First-principles data

compound, symmetry, system, functional, atomic volume [Å³/atom], lab value
ordered BeTe0.5Se0.5, P-4m2, -, GFN1-xTB (tight binding), 19.3, -
ordered Cd0.25Zn0.75Se, Cm, -, DFT-LDA, 22.8, -
Pt7Sb, Fm-3m, -, vdW-DF2, 18.4, -
rock-salt potassium fluoride, -, -, LAK, 18.4, volume 19.11 Å³/atom (diffraction)
B2 nickel monoaluminide, -, -, GGA-PBE, 12.1, volume 11.96 Å³/atom (diffraction)
Al3Ag, P4/mmm, -, PET-OMAD-S (machine-learned potential), 16.1, -
palladium ditelluride (PdTe2), P-3m1, -, SevenNet-0 (machine-learned potential), 25.6, "volume 23.90 Å³/atom (113 K, diffraction)"
L10 titanium monoaluminide, -, -, MEAM (force field), 16.5, -
AlBN2, R3m, -3% biaxial strain in the (11-20) plane, PET-OMAD-S (machine-learned potential), 7.9, -
hexagonal close-packed osmium, -, +0.8% biaxial strain in the (0001) plane, SevenNet-0 (machine-learned potential), 14.4, unstrained Os (P63/mmc): volume 13.99 Å³/atom (diffraction)
Li, Im-3m, -, DFT-LDA, 18.8, "volume 21.05 Å³/atom (20 K, diffraction)"
ScAl2N3, P3m1, -, GGA-PBE, 12.0, -